Computed values

Crystal & Space group & System & Method & Remark & Result & lab value \\
\hline
lithium silver boride (Li2AgB) & P3m1 & - & r2SCAN & - & D_calc 3.92 g/cm³; N(EF) 0.222 per eV per atom & - \\
Sc-Ni-Al compound ScNiAl5 & P4/mmm & - & r2SCAN & - & E_form -0.51 eV atom⁻¹ & - \\
Sr2Cd2As3 & C2/m & - & r2SCAN+rVV10 & - & E_form -0.93 eV atom⁻¹ & - \\
Hf2Si & I4/mcm & - & r2SCAN & - & flat-surface absorptance averaged over the solar spectrum 47 %; plasmonic quality factor −ε1/ε2 at 800 nm 0.00; R(800 nm) 55 %; visible light transmittance of a film 10 nm thick 26 % & - \\
TiMoB2O8 & I-4m2 & - & r2SCAN & - & D_calc 4.82 g/cm³; formation energy ΔEcp relative to the most competing phases 59 meV/atom; E_coh per atom 6.31 eV atom⁻¹ & - \\
sodium neodymium titanium oxide (NaNdTi2O6) & Cmcm & - & r2SCAN & - & volume 11.3 Å3/atom & - \\
calcium indium nitride (Ca3In2N4) & C2/c & - & G0W0 from r2SCAN (with r2SCAN's spin-orbit coupling added) & - & calculated lowest direct energy gap at the G0W0 level including spin–orbit interaction 2.01 eV; calculated minimum direct gap minus fundamental gap from G0W0 with spin-orbit coupling 0.00 eV & - \\
yttrium thorium phosphide (YThP2) & I41/amd & - & r2SCAN & - & phonon-limited resistivity at 300 K along the most conductive direction (r2SCAN) 13.78 uOhm cm; maximum-to-minimum directional resistivity ratio from the r²SCAN functional 1.02; Ziman resistivity ρe-ph at T = 77 K (r²SCAN) 1.86 uOhm cm; phonon-limited temperature coefficient of resistivity α (r2SCAN, 300 K) 0.38 % per K; τ_Drude (300 K, r2SCAN) 15.4 fs; intraband plasma energy at the r2SCAN level 4.77 eV & - \\
RbAsCl6 & R-3 & - & r2SCAN+rVV10 & - & E_form -1.11 eV atom⁻¹ & - \\
Pb2BiNbO6 & R3 & - & HSE06 & - & calculated electronic band gap 3.92 eV & - \\
TlNbO3 & C2/c & - & HSE06 & - & calculated Eg^dir 1.68 eV; calculated electronic band gap Eg with SOC included 1.56 eV & - \\
Na-Mn-Bi compound NaMnBi & P4/nmm & - & r2SCAN & - & maximum magnetic moment on an individual atom 4.27 μ_B; μ0M 0.00 T; E(lowest non-FM order) − E(FM) -282 meV per magnetic atom & ordered moment 4.58 μB (PbFCl type, for Mn, extrapolated to 0 K) \\
BiSI & P4/mmm & - & r2SCAN+D4 & - & volume 32.2 Å3/atom & BiSI (Pnma): volume 29.62 Å³/atom (diffraction) \\
Li-Ba-Cd compound Li7BaCd & P4/mmm & element: Ba & a learned potential, harmonic, on a structure that the potential relaxed and DFT didn't & - & frequency of the softest zone-centre optic mode with a machine-learning interatomic potential (negative when imaginary) 35 cm^-1; highest Γ-point phonon frequency without LO-TO splitting (machine-learning potential) 342 cm^-1; lowest cell-doubling zone-boundary phonon frequency (MLIP, imaginary modes shown as negative) -34 cm^-1; imaginary soft-mode frequency from an ML potential (most negative value, 0 if none) -34 cm^-1; upper limit of the phonon spectrum predicted by an ML potential 347 cm^-1 & - \\
actinium zinc oxide (Ac2ZnO4) & I4/mmm & - & HSE06 & - & calculated electronic band gap 2.35 eV & - \\
sodium tantalum oxide (NaTaO3) & R3m & - & r2SCAN & without LO-TO splitting & highest-frequency Γ mode without LO–TO splitting 602 cm^-1 & - \\
BaV3O6(AsO3)(TeO3) & P63 & - & PBEsol & - & calculated electronic band gap 2.50 eV & - \\
Li-Ba-Sr-Au compound LiBaSrAu & Pmmn & - & r2SCAN & - & volume 34.9 Å3/atom & - \\
HgTaVO6 & Cm & - & r2SCAN+D4 & - & D_calc 7.63 g/cm³; formation energy ΔEcp relative to the most competing phases 49 meV/atom & - \\
Cs3Tl5 & P4/mmm & - & r2SCAN+rVV10 & - & E_form -0.13 eV atom⁻¹ & - \\
yttrium zinc germanide (Y2ZnGe2) & P4/mbm & - & r2SCAN & - & total magnetic moment per atom 0.00 μB per atom & - \\
SrPt2Ga2 & P4/nmm & wavelength: 633, thickness: 10 & r2SCAN, from the optical spectrum & - & intraband plasma energy ħω_p 4.67 eV & - \\
barium magnesium fluoride (Ba2MgF6) & I4/mmm & - & r2SCAN & - & compression modulus 68 GPa & - \\
K2GeTeO6 & R3 & temperature: 300 & Boltzmann equation in PET-MAD, on a structure that the potential relaxed and DFT didn't & - & coherence fraction κC/κL at 300 K (MLIP, BTE) 4 %; proportion of heat-carrying phonon scattering due to 4-phonon interactions at 300 K (Peierls-Boltzmann equation, machine-learning force field) 5 %; κ-weighted median phonon MFP (MLIP, BTE, 300 K) 35.7 nm & - \\